Simulation summary

| formula | space group | case | theory | remark | top optical phonon [cm-1] | experiment |
|---|---|---|---|---|---|---|
| wurtzite MgO | - | +1.12% [1-100]/[11-20] shear strain | PET-OMAD-S (machine-learned potential) | without LO-TO splitting | 524 | unstrained MgO (rocksalt, Fm-3m): highest zone-centre phonon = 401 cm⁻¹ (powder, IR absorption) |
| S2 Ta1 | - | nanosheet, ε_biax = -1.6% in plane | CHGNet 0.3.0 (machine-learned potential) | without LO-TO splitting | 313 | - |
| Ba1 Cu1 S4 Sn1 | I4mm, No. 107 | - | SevenNet-l3i5 (machine-learned potential) | without LO-TO splitting | 286 | - |
| tetragonal SiS2 | I-42d, No. 122 | +0.75% (001) biaxial strain | DFT-LDA | without LO-TO splitting | 545 | unstrained SiS2 (bulk chain structure of edge-sharing tetrahedra, Ibam): highest zone-centre phonon = 630 cm⁻¹ (Raman) |
| Al3 Cu2 | P-3m1, No. 164 | (0001)-plane biaxial strain: +1.6%, cell clamped out of plane | DFT (PBE) | without LO-TO splitting | 333 | - |
| Al1 Ga2 S6 Sc1 | R3, No. 146 | - | MACE-MPA-0 (machine-learned potential) | without LO-TO splitting | 342 | - |
| cubic perovskite LaAlO3 | - | +4.5% (111) biaxial strain | PET-MAD-S 1.6 (machine-learned potential) | without LO-TO splitting | 582 | - |
| In1 O3 Sc1 | R3c, No. 161 | - | MACE-MPA-0 (machine-learned potential) | without LO-TO splitting | 606 | - |
| Ge5 Pb1 Si4 | R3m, No. 160 | - | MACE-MPA-0 (machine-learned potential) | without LO-TO splitting | 396 | - |
| Ge1 O4 Ti1 | F-43m, No. 216 | - | MACE-MPA-0+D3(BJ) (machine-learned potential) | without LO-TO splitting | 945 | - |
| F6 Si1 Tl2 | Fm-3m, No. 225 | - | r2SCAN meta-GGA | without LO-TO splitting | 714 | highest zone-centre phonon = 690 cm⁻¹ (powder, ATR infrared spectroscopy) |
| Ge1 Si2 | P-3m1, No. 164 | +1% (0001) biaxial strain | GFN1-xTB (tight binding) | without LO-TO splitting | 419 | - |
| rock salt HfC | Fm-3m, No. 225 | +1.12% [001]/[110] shear strain | vdW-DF2 | without LO-TO splitting | 385 | - |
| wurtzite GaN | P63mc, No. 186 | +2% (0001) biaxial strain | r2SCAN meta-GGA | without LO-TO splitting | 681 | unstrained GaN (P63mc): highest zone-centre phonon = 692 cm⁻¹ (300 K, inelastic x-ray scattering) |
| ordered AlP0.5Sb0.5 | P-4m2, No. 115 | +2.4% strain along [100], no Poisson relaxation | PBE+D3 | without LO-TO splitting | 373 | - |
| Ir1 Li2 Zn1 | F-43m, No. 216 | - | optB86b-vdW | without LO-TO splitting | 427 | - |